Computed values

Compound; Space group; Case; expt.; Theory; Remark; Volume per atom [Å³/atom]
CoPdNi4; P3m1, trigonal; -1.2% uniaxial deformation along [11-20]; -; r2SCAN meta-GGA; -; 11
Ti3NbRu4; Pmmm, orthorhombic; -; -; optPBE-vdW; -; 15
Ti2SiC; P4/mmm, tetragonal; -; -; DFT (PBEsol); -; 13
MgScIrPb; F-43m, cubic; -; -; DFT (PBEsol); -; 18
YHBrI; P63mc, hexagonal; +1% uniaxial deformation along [0001]; -; HSE06+D3; -; 25
Sc4N2O3; C2/m, monoclinic; -; -; SevenNet-l3i5 (machine-learned potential); -; 13
Sc8Zr2ZnHg; I4/mmm, tetragonal; -; -; PET-OMAD-S (machine-learned potential); -; 22
ordered Ge0.6Si0.4; Imm2, orthorhombic; -; -; GFN1-xTB (tight binding); -; 23
Zr2SiAsTe2; P-4m2, tetragonal; biaxial ε∥ = +1.5%, (001) plane; -; r2SCAN+D3(BJ); -; 23
Ca2IrRhN2; Pmmm, orthorhombic; -; -; DFT (PBEsol); -; 16
CuTl3P2Te2; P-4m2, tetragonal; -; -; PET-OMat-S+D3(BJ) (machine-learned potential); -; 29
Mg6Tl2N; Fm-3m, cubic; -; -; WC; -; 20
Zr2CSb; P63/mmc, hexagonal; -; -; OFR2; -; 18
K2Na2OSe; P4mm; -; -; LAK; -; 22
CoPdB2; Amm2; -; -; DFT (PBEsol); -; 9
Ca6ZrSe8; Fm-3m; +1.2% biaxial strain in the (111) plane; -; DFT (PBEsol); -; 27
GaAlB3N5; R3m, rhombohedral; under 5 GPa; -; r2SCAN meta-GGA; -; 8
CoGaSn; F-43m; -; -; DFT-LDA; -; 16
In2BiSbSe4; P2/m; -; -; PET-OMAD-S (machine-learned potential); -; 27
BiMoN3; Cmcm, orthorhombic; biaxial ε∥ = -1%, (001) plane; -; r2SCAN meta-GGA; -; 14
AgAuCdGeTe4; I-4, tetragonal; -; -; GAM; -; 35
PbB2HfS6; R-3, rhombohedral; -; -; DFT (PBEsol); -; 21
2H-ZnSe; -; -; volume 22.39 Å³/atom (diffraction); DFT-LDA; -; 22
LaAu2Sn2; P21/m, monoclinic; -; -; PET-OMat-S (machine-learned potential); -; 25
Ga3Al2P2Sb3; R3m, rhombohedral; -; -; HSE06 hybrid DFT; -; 25
BaAlInO4; P63; -; -; PBEsol+D3(BJ); -; 16
TiNbRu6; P4/mmm; -; -; HSE06 hybrid DFT; -; 14
LaAg2Al2; I4/mmm, tetragonal; biaxial ε∥ = -0.75%, (110) plane; -; PET-MAD-S 1.6 (machine-learned potential); doubtful: it relaxed to a cell whose proportions differ from the given one's by over 8%; 21
MgLa2Y; P4/mmm; -; -; PET-OMAD-S (machine-learned potential); doubtful: it relaxed to a cell whose proportions differ from the given one's by over 8%; 31
Ti2Al; I4/mmm; -; -; DFT (PBEsol); -; 16
CsCdZn3As3; Pmm2, orthorhombic; -; -; r2SCAN meta-GGA; -; 25
InGa4P2As3; R3m, rhombohedral; -; -; DFT (PBEsol); -; 23